Simulation summary

With GFN1-xTB (tight binding), we obtain for SnSi3C4 in Cm an atomic volume of 12.0 A^3/atom.
Experiment gives Ni (Fm-3m) a volume of 10.94 Å³/atom (293 K, diffraction). Calculations on bcc nickel with LDA (remark: doubtful) yield an atomic volume of 10.1 A^3/atom.
Calculations on orthorhombic RuPt<sub>3</sub> in Imm2, #44 with PBEsol yield an atomic volume of 14.6 A^3/atom.
With PBEsol, we obtain for Pb6TeSe2S3 in C2/m an atomic volume of 27.8 A^3/atom.
Calculations on monoclinic FeCoPtPdNi<sub>8</sub> in Pm, #6 with EAM (force field) yield an atomic volume of 11.5 A^3/atom.
With MS2, we obtain for cubic AlRe<sub>3</sub> in Fm-3m, #225 an atomic volume of 14.2 A^3/atom.
With PBEsol, we obtain for tetragonal PZT 50/50 (Pb<sub>2</sub>ZrTiO<sub>6</sub>) in P4mm, #99 an atomic volume of 13.4 A^3/atom.
Calculations on Li2TaNbO6 in Amm2 with SevenNet-0+D3(BJ) (machine-learned potential) yield an atomic volume of 14.2 A^3/atom.
Calculations on monoclinic AlInB<sub>4</sub>N<sub>3</sub>P<sub>3</sub> in Cm, #8 with PET-OMat-S (machine-learned potential) yield an atomic volume of 11.3 A^3/atom.
With PET-OMAD-S (machine-learned potential), we obtain for monoclinic Al<sub>2</sub>In<sub>6</sub>Sb<sub>7</sub>As in Cm, #8 an atomic volume of 32.2 A^3/atom.
Experiment gives Na3Sb (P63/mmc) a volume of 29.48 Å³/atom (diffraction). With MACE-MPA-0 (machine-learned potential), we obtain for hexagonal sodium antimonide in P6<sub>3</sub>/mmc, #194 an atomic volume of 29.3 A^3/atom.
Calculations on trigonal Co<sub>2</sub>Pd in P-3m1, #164 with PET-OMat-S (machine-learned potential) yield an atomic volume of 12.6 A^3/atom.
When PbTiO3 (P4mm) is measured, the volume is 12.63 Å³/atom (diffraction). With PET-OMat-S (machine-learned potential), we obtain for tetragonal lead titanate an atomic volume of 14.0 A^3/atom.
Calculations on ZnAlGaSe4 in I-4 with r²SCAN yield an atomic volume of 24.2 A^3/atom.
With r²SCAN, we obtain for monoclinic In<sub>6</sub>Al in C2/m, #12 (remark: doubtful: it relaxed to a cell whose proportions differ from the given one's by over 8%) an atomic volume of 25.4 A^3/atom.
When Ta (Im-3m) is measured, the volume is 18.06 Å³/atom (diffraction). Calculations on Ta in Im-3m with PBE yield an atomic volume of 18.3 A^3/atom.